DFT results

crystal, space group, method, remark, result, measured
Sr2AuNi2, Immm, DFT-r2SCAN, -, D_calc 7.493 g/cm^3; average nearest-neighbour interatomic distance 2.769 Å; a-axis lattice constant 4.493 Å; b-axis lattice constant 5.283 Å; unit cell dimension c 9.143 Å; Au-site bond length averaged over the 4 nearest neighbours 2.640 Å, -
AuGaSe2, P-4m2, DFT-r2SCAN, -, D_calc 7.164 g/cm^3; average nearest-neighbour interatomic distance 2.489 Å; a-axis lattice constant 4.001 Å; unit cell dimension c 6.148 Å; Au-site bond length averaged over the 4 nearest neighbours 2.595 Å, -
AlNb4, I4/m, DFT-r2SCAN, -, D_calc 7.448 g/cm^3; average nearest-neighbour interatomic distance 2.829 Å; a-axis lattice constant 7.200 Å; unit cell dimension c 3.428 Å; Nb-site bond length averaged over the 14 nearest neighbours 3.038 Å, -
C2NbV, I41/amd, DFT-r2SCAN, -, D_calc 6.841 g/cm^3; average nearest-neighbour interatomic distance 2.127 Å; a-axis lattice constant 4.345 Å; unit cell dimension c 8.632 Å; V-site bond length averaged over the 6 nearest neighbours 2.153 Å, -
lithium hexafluorotantalate, Fm-3m, DFT-r2SCAN, -, D_calc 4.187 g/cm^3; average nearest-neighbour interatomic distance 1.917 Å; a-axis lattice constant 7.823 Å; Ta-site bond length averaged over the 6 nearest neighbours 1.905 Å, -
AsH2O6PZr, P3, r²SCAN+D3(BJ), -, D_calc 3.490 g/cm^3; average nearest-neighbour interatomic distance 1.583 Å; a-axis lattice constant 5.393 Å; average bond length from P to its 4 closest atoms 1.494 Å; average bond length from As to its 4 closest atoms 1.627 Å, -
CNiV, P-62m, DFT-r2SCAN, -, D_calc 7.498 g/cm^3; average nearest-neighbour interatomic distance 2.098 Å; a-axis lattice constant 5.433 Å; unit cell dimension c 3.162 Å; V-site bond length averaged over the 11 nearest neighbours 2.376 Å, -
Al2Co, Cmcm, DFT-r2SCAN, -, D_calc 4.949 g/cm^3; average nearest-neighbour interatomic distance 2.482 Å; a-axis lattice constant 3.376 Å; b-axis lattice constant 11.60 Å; unit cell dimension c 3.869 Å; Co-site bond length averaged over the 12 nearest neighbours 2.623 Å, -
In5IrLa, P4/mmm, DFT-r2SCAN, -, D_calc 8.863 g/cm^3; average nearest-neighbour interatomic distance 2.934 Å; a-axis lattice constant 4.718 Å; unit cell dimension c 7.618 Å; Ir-site bond length averaged over the 8 nearest neighbours 2.778 Å, "a = 4.69 Å (single crystal, single-crystal X-ray diffraction)"
Ag4SSeTe4Ti2, Cm, DFT-r2SCAN, -, D_calc 5.559 g/cm^3; average nearest-neighbour interatomic distance 2.528 Å; a-axis lattice constant 7.292 Å; b-axis lattice constant 13.03 Å; unit cell dimension c 7.220 Å; β (conventional cell) 90.02 °, -
AlCuSnTe4, I-4, DFT-HSE06, -, D_calc 5.366 g/cm^3; average nearest-neighbour interatomic distance 2.645 Å; a-axis lattice constant 6.083 Å; unit cell dimension c 12.04 Å; Te-site bond length averaged over the 3 nearest neighbours 2.677 Å, -
Ga2TiZn, P4/mmm, DFT-r2SCAN, -, D_calc 7.066 g/cm^3; average nearest-neighbour interatomic distance 2.749 Å; a-axis lattice constant 3.929 Å; unit cell dimension c 3.847 Å; Zn-site bond length averaged over the 12 nearest neighbours 2.759 Å, -
PdRu3Y4, P4/mmm, DFT-r2SCAN, -, D_calc 7.984 g/cm^3; average nearest-neighbour interatomic distance 2.947 Å; a-axis lattice constant 4.830 Å; unit cell dimension c 6.824 Å; Ru-site bond length averaged over the 8 nearest neighbours 2.950 Å, -
Al2CaSe2Te2, Pnc2, DFT-r2SCAN, -, D_calc 4.167 g/cm^3; average nearest-neighbour interatomic distance 2.573 Å; a-axis lattice constant 6.441 Å; b-axis lattice constant 8.045 Å; unit cell dimension c 7.802 Å; Ca-site bond length averaged over the 8 nearest neighbours 3.339 Å, -
Al2FeMo3, P3m1, DFT-r2SCAN, not the ground state, D_calc 7.492 g/cm^3; average nearest-neighbour interatomic distance 2.621 Å; a-axis lattice constant 4.340 Å; unit cell dimension c 5.403 Å; average bond length from Fe to its 14 closest atoms 2.860 Å; average bond length from Mo to its 14 closest atoms 2.858 Å, -
Ba2BiP3Zn4, C222, DFT-r2SCAN, -, D_calc 6.196 g/cm^3; average nearest-neighbour interatomic distance 2.734 Å; a-axis lattice constant 6.426 Å; b-axis lattice constant 9.982 Å; unit cell dimension c 7.003 Å; average bond length from Bi to its 4 closest atoms 2.859 Å, -